DFT results

crystal & space group & case & functional & remark & result & expt. \\
\hline
NaKSeO4 & I-4 & - & PBEsol & - & bulk modulus 24 GPa & - \\
PdNi$_2$Ge$_4$ & R$\bar{3}$m & +3% biaxial strain in the (0001) plane & PET-OMat-S (machine-learned potential) & - & energy relative to the unstrained cell 17.91 meV/atom; mean in-plane stress, positive in tension 5.779 GPa & - \\
MgCdZnTe$_3$ & Cm & - & PBEsol & - & lowest optical phonon at the zone centre (negative if imaginary) 40.22 cm⁻¹; mean electronic relative permittivity 7.618; mean lattice thermal conductivity at 300 K 5.259 W/(m K); mean lattice thermal conductivity at 300 K with a single isotope of each element 5.365 W/(m K); long-wavelength refractive index (mean over directions) 2.760 & - \\
Ca2HfZrSb4 & P2/m & - & r2SCAN & - & volume 28.1 Å³ per atom & - \\
TiP$_2$O$_6$F$_2$ & P$\bar{3}$ & - & r2SCAN+D3(BJ) & - & lowest optical phonon at the zone centre (negative if imaginary) 86.09 cm⁻¹ & - \\
La$_2$PdCu & P4/mmm & - & PET-OMat-S (machine-learned potential) & - & formation energy -0.43 eV per atom & - \\
LaMgPd$_2$Zn & I$\bar{4}$m2 & - & PBEsol & - & bulk modulus 87 GPa & - \\
InGa$_4$AlSb$_6$ & P3m1 & -1.5% uniaxial strain along [11-20] & MACE-MPA-0 (machine-learned potential) & - & energy relative to the unstrained cell 1.410 meV/atom; uniaxial stress, positive in tension -0.979 GPa & - \\
Ga$_4$As$_3$Sb & P$\bar{4}$m2 & - & GFN1-xTB (tight binding) & - & volume 25.3 Å³ per atom & - \\
TaNbAsP & Pmm2 & -2% biaxial strain in the (001) plane & HSE06 & - & calculated band gap 0.00 eV & - \\
ZrNbSi$_2$O$_7$ & C2 & - & PBEsol & doubtful: a missing or small moment may come from starting with too little spin, or none & density of states within about 0.4 eV of the Fermi level 0.282 states/eV per atom & - \\
Zn$_2$PCl$_2$ & C2/m & - & r2SCAN & - & lowest optical phonon at the zone centre (negative if imaginary) -67.35 cm⁻¹; mean electronic relative permittivity 4.997; long-wavelength refractive index (mean over directions) 2.235 & - \\
CuIn$_5$S$_4$Se$_4$ & P$\bar{4}$2m & - & r2SCAN & - & calculated band gap 0.52 eV & CuIn5S4Se4 (phase not stated): band gap 1.3 eV (film, spray pyrolysis) \\
Pb$_7$Si & R3m & - & PBEsol & without LO-TO splitting & highest zone-center phonon frequency 256 cm⁻¹ & - \\
Hf$_3$Ru$_2$Pt & P4/mmm & - & SOGGA & - & density of states within about 0.2 eV of the Fermi level 0.545 states/eV per atom & - \\
Sn$_2$TiSe$_4$Te$_2$ & C2/m & - & LDA & without LO-TO splitting & highest zone-center phonon frequency 251 cm⁻¹ & - \\
CaZnAl & C2/m & - & HSE06 & - & formation energy -0.29 eV per atom & - \\
ScZnRhO$_4$ & Imma & - & HSE06 & - & formation energy -2.14 eV per atom & - \\
CsGaBr3 & C2/m & - & PBEsol & - & mean electron effective mass 0.60 electron masses & - \\
Zn$_3$Cd$_3$Se$_2$Te$_4$ & P3m1 & - & DD-RSH-CAM & - & calculated band gap 1.16 eV & - \\
CaC$_4$Se$_4$ & I4$_1$/amd & - & BEEF-vdW & - & mean electron effective mass 0.67 electron masses & - \\
HgCd$_2$S$_2$Se & I$\bar{4}$m2 & - & PBEsol & - & volume 26.2 Å³ per atom & - \\
Zn$_5$Se$_4$Te & I$\bar{4}$m2 & +2% biaxial strain in the (100) plane & PET-OMAD-S+D3(BJ) (machine-learned potential) & - & energy relative to the unstrained cell 6.499 meV/atom; mean in-plane stress, positive in tension 2.267 GPa & - \\
elemental nitrogen & P6$_3$/mmc & +4.5% uniaxial strain along [11-20], other dimensions held & rev-vdW-DF2 & without LO-TO splitting & highest zone-center phonon frequency 2367 cm⁻¹ & unstrained N2 (Pa-3): highest zone-centre phonon 2328 cm⁻¹ (Raman) \\